When Ca2AuP (Fm-3m) is calculated with PET-OMat-S (machine-learned potential) (remark: without LO-TO splitting), the top zone-centre optical mode is 187 cm⁻¹.
We ran rVV10 on SrN2 (strontium pernitride) (I4/mmm) and found that its product of resistivity and electron mean free path in the ab plane is 15.33 10⁻¹⁶ Ω m² and its ρ × λ parallel to the c axis is 7.346 10⁻¹⁶ Ω m².
When YGe (P21/m) is calculated with DFT (LDA), the computed energy gap is 0.00 eV. In experiments on YGe (Cmcm), the band gap is 0 eV (metallic, no gap).
We ran DFT-PBEsol on VIr2Ga (Fm-3m) and found that its volume is 13.8 Å3/atom.
When Cs3Bi2Br9 (P-3m1) (-3% biaxial strain in the (0001) plane) is calculated with GW (G₀W₀@r2SCAN) (remark: doubtful: the step to a band edge, which was taken from another method's bands, may not hold here), the computed energy gap is 4.20 eV. As measured, unstrained Cs3Bi2Br9 (trigonal layered perovskite derivative, P-3m1) has an optical gap of 2.6 eV (powder, UV-vis diffuse reflectance).
We ran DFT-r2SCAN on TaAl (P213) (on the lattice of TaSn) and found that its density of states N(E) averaged over approximately EF ± 0.2 eV is 0.843 states/eV per atom.
We ran DFT-r2SCAN on WSn (I4/mmm) and found that its volume is 20.6 Å3/atom.
We ran DFT-r2SCAN on BaPbSnO4 (Cmcm) and found that its computed energy gap is 3.14 eV.
When CdHfO3 (cadmium hafnate) (R-3) (+1.6% biaxial strain in the (10-10) plane) is calculated with AM05, the computed Eg (direct) is 2.990 eV.
We ran DFT-PBEsol on Hf2N2Se (P-3m1) and found that its lowest zone-center optical phonon frequency (negative if imaginary) is 117.2 cm⁻¹, its average high-frequency dielectric constant is 9.833, its isotropic average of the lattice thermal conductivity tensor at 300 K is 16.32 W m-1 K-1, its lattice contribution to the thermal conductivity normal to the c axis at 300 K is 20.32 W m-1 K-1, its lattice thermal conductivity κL along c at 300 K is 8.322 W m-1 K-1 and its average lattice thermal conductivity of the isotopically pure crystal at 300 K is 17.90 W m-1 K-1.
When GaAlBAs3 (Imm2) is calculated with DFT-r2SCAN, the computed energy gap is 1.00 eV.
We ran DFT-PBEsol on InAl4P3As2 (Imm2) and found that its polycrystalline longitudinal sound velocity is 6.133 km s⁻¹, its polycrystalline transverse sound velocity is 3.408 km s⁻¹ and its Debye temperature from elastic constants is 401.5 K.